Calculated properties

Compound	Space group	System	Method	Remark	Result	experiment
ordered GaSe0.625S0.375	P3m1	-	RPBE+D3	-	hole effective mass (harmonic mean over directions) 0.313 m_e	-
ordered Sn0.25Ge0.25Si0.5O2	Pm	-	PBEsol	-	hole effective mass (harmonic mean over directions) 1.371 m_e	-
cesium tetrabromopalladate(II)	P4/mmm	-	PBE	doubtful	hole effective mass (harmonic mean over directions) 4.815 m_e	-
MgHgBr4	P-4m2	-	PBE+D3	-	hole effective mass (harmonic mean over directions) 1.201 m_e	-
2H-tungsten disulfide	P63/mmc	-	r2SCAN+rVV10	-	hole effective mass (harmonic mean over directions) 0.661 m_e	WS2 (single layer, P63/mmc): hole mass 0.4 m_e (monolayer, film, 110 K, ARPES)
CaGe2O5	P-1	[010] axis strained uniaxially by +1.5%	PBE	-	hole effective mass (harmonic mean over directions) 2.991 m_e; total energy per atom referenced to zero strain 1.054 meV atom⁻¹; σ (uniaxial, tension positive) 2.082 GPa	-
SrS2	I4/mmm	-	WC	-	hole effective mass (harmonic mean over directions) 0.782 m_e	-
ordered MgSn0.25Ge0.25Si0.5N2	P1	-	r2SCAN	-	hole effective mass (harmonic mean over directions) 1.718 m_e	-
HfSiO4	I41/amd	-	PBEsol	-	hole effective mass (harmonic mean over directions) 2.336 m_e	-
Zn3BeSe4	R3m	using the BeZn3S4 cell parameters	PBEsol	-	hole effective mass (harmonic mean over directions) 0.301 m_e	-
Cd2SO4	P2/c	-	revPBE	-	hole effective mass (harmonic mean over directions) 0.597 m_e	-
ordered Mg0.5Cd0.5In2O4	F-43m	[110] axis strained uniaxially by -3%	PBE	doubtful	hole effective mass (harmonic mean over directions) 2.882 m_e	-
vacancy-ordered double perovskite rubidium hexabromostannate	-	-	RPBE	doubtful	hole effective mass (harmonic mean over directions) 1.898 m_e	-
ScTlZnO4	R3m	-	r2SCAN	-	hole effective mass (harmonic mean over directions) 1.370 m_e	-
ReVS4	-	2D slab, biaxial in-plane strain ε = +1%	LDA (VWN)	-	hole effective mass (harmonic mean over directions) 2.338 m_e	-
LuYSi2O7	C2	using the LuInSi2O7 cell parameters	r2SCAN	-	hole effective mass (harmonic mean over directions) 2.946 m_e	-